Computed values

crystal; space group; system; method; remark; result; observed
orthorhombic Sn4InSr (010); Immm, No. 71; 10.5 Å thick layer; r2SCAN; -; work function 4.02 eV; -
triclinic ordered In0.5Ga0.5Te0.5S2.5; P1, No. 1; -; PBEsol; doubtful: it relaxed to a cell whose proportions differ from the given one's by over 8%; electron effective mass m* 0.86 m₀; -
monoclinic ordered GaTe0.5Se0.5; C2/m, No. 12; atomically thin sheet, layer count 1; HSE12; -; calculated electronic band gap 2.58 eV; GaTe0.5Se0.5 (alloy, monoclinic, C2/m): band gap = 1.8 eV (nanostructure, photoluminescence)
orthorhombic InPt6Pd2; Imm2, No. 44; -; r2SCAN; -; "transverse acoustic velocity vT in polycrystalline form 1.908 km s⁻¹; θD from the mean sound velocity 256.6 K"; -
In2Ga3As4Sb; F222; -; PBEsol; -; calculated E_gap (HOMO-LUMO) 0.000 eV; -
trigonal ordered Sn0.6Ge0.4Se2; P-3m1, No. 164; neutral vacancy on the selenium sublattice (site 1 of 5), 45-atom supercell; LDA; -; density of states N(E) averaged over approximately EF ± 0.4 eV 0.406 states/eV per atom; -
hexagonal MoHf2N3; P-6m2, No. 187; -; rev-vdW-DF2; -; density of states N(E) averaged over approximately EF ± 0.4 eV 0.542 states/eV per atom; -
tetragonal Ag3Y2Ba (110); P4/mmm, No. 123; 10.5 Å thick layer; HSE06; doubtful: it includes the strain energy of another functional's geometry; E_surf 0.75 J/m²; -
cubic ordered TiMn4Al0.75Ga0.25; P-43m, No. 215; -; r2SCAN; -; "density 7.005 g/cm3; average nearest-neighbor distance 2.466 Å; length of lattice vector a 6.615 Å; mean nearest-neighbour (NN) distance of aluminum for a coordination number of 16 2.772 Å; mean nearest-neighbour (NN) distance of gallium for a coordination number of 16 2.771 Å"; -
tetragonal Au4Pt (101); I4/m, No. 87; 6.9 Å thick layer; AM05; doubtful: it includes the strain energy of another functional's geometry; E_surf 1.70 J/m²; -
FeSeS; P21/c; (010) surface, 11.0 Å film; HSE06; -; E_vac − E_CBM 3.93 eV; -
Fe4NiAl5; P4/mmm; (110) surface, 8.1 Å film; r2SCAN; -; total magnetic moment per atom 0.97 Bohr magnetons per atom; -
orthorhombic manganese tetraboride (MnB4); Pnnm, No. 58; (010) surface plane, 10.7 Å thick layer; mBEEF; doubtful; "density of states N(E) averaged over approximately EF ± 0.2 eV 0.173 states/eV per atom; spin polarization around the Fermi energy 8.53 %"; -
hexagonal Pt2Ir3La; P6/mmm, No. 191; -; r2SCAN; -; "length of lattice vector a 5.365 Å; c-axis lattice parameter 4.347 Å"; -
AlRhCl6; -; nickel substituting for rhodium in a sheet, sublattice concentration 1/4; vdW-DF-cx; -; "total spin moment ms of the cell 1 μB; maximum local spin moment 0.879 μB"; -
Mg7AuC12; P1; middle pair; rMS-RPBEl; doubtful: it includes the strain energy of another functional's geometry; defect–defect interaction energy (negative if attractive) -0.641 eV; -